Al$_7$As$_7$InP (No. 8)
functional: DFT-r2SCAN
volume per atom: 23 Å^3/atom

C$_4$HAs$_5$ (No. 14)
functional: rVV10
volume per atom: 17 Å^3/atom

AgF$_2$H (No. 166), at p = 4 GPa
functional: WC
volume per atom: 11 Å^3/atom

LiO$_3$Ta (No. 127)
functional: rVV10
volume per atom: 12 Å^3/atom
lab value: LiO3Ta (R3c): volume = 10.57 Å³/atom (293 K, diffraction)

AuCd$_4$Pt$_3$ (No. 123)
functional: DFT-r2SCAN
volume per atom: 18 Å^3/atom

Y2C3N6 (C2/m)
functional: DFT-PBEsol
volume per atom: 12 Å^3/atom

Ga$_3$Y (No. 221)
functional: PET-MAD-S 1.6 (machine-learned potential)
volume per atom: 19 Å^3/atom

CoHfIrSc (No. 216), (110) biaxial strain, ε = -1%
functional: DFT (LDA)
volume per atom: 15 Å^3/atom